Simulation summary

| formula | symmetry | theory | atomic volume [Å³ per atom] | experiment |
|---|---|---|---|---|
| Al4Mo2Zr | I4/mmm | DFT (r2SCAN) | 16 | - |
| CaGe2O5 | P-1 | r²SCANh | 11 | volume 11.35 Å³/atom (diffraction) |